DFT-r2SCAN run on wurtzite gallium(III) antimonide, ε_biax = -1% in the (101̄0) plane finished: strain energy = 2.237 meV/atom, mean biaxial stress (tension positive) = -1.220 GPa
DFT (LDA) run on fluorite-type tin(IV) oxide finished: atomic volume = 11 Å^3/atom [expt.: SnO2 (P42/mnm): volume 11.92 Å³/atom (diffraction)]
HSE06@PBE run on aluminium oxide (Al₂O₃) [Pnnm] finished: calculated bandgap energy = 5.1 eV [expt.: Al2O3 (phase not stated): band gap 8.8 eV]
r2SCAN+rVV10 run on niobium tungsten sulfide NbW₂S₆, isolated sheet, in-plane strain: +2%, biaxial finished: work function Φ = 6.0 eV
DFT-PBE run on tungsten dinitride (WN₂) [Fd3̄m], +3% uniaxial deformation along [001] finished: lowest zone-centre optic mode frequency (negative when imaginary) = 79.90 cm^-1
rev-vdW-DF2 run on Mo₂S₂TeSe [P3m1], +1% uniaxial deformation along [112̄0], cell otherwise fixed finished: mean NN distance = 2.492 Å, minimum first-shell distance around Te = 2.713 Å, distance from tellurium to the furthest atom in its first coordination sphere = 2.720 Å
PW91 run on YScTa₂Ga₄As₄ [C222], +1% uniaxial deformation along [100] finished: mean density of states in a window of roughly ±0.4 eV centred on EF = 0.436 states/eV per atom
DFT-PBEsol run on aluminum tantalum niobium sulfide Al₂TaNbS₈ [C2] finished: unit-cell edge length a = 7.706 Å, b lattice parameter = 9.938 Å, cell parameter along the c axis = 7.708 Å, mass density = 3.288 g/cm^3, mean NN distance = 2.267 Å, angle between the a and c axes of the conventional cell = 90.00 deg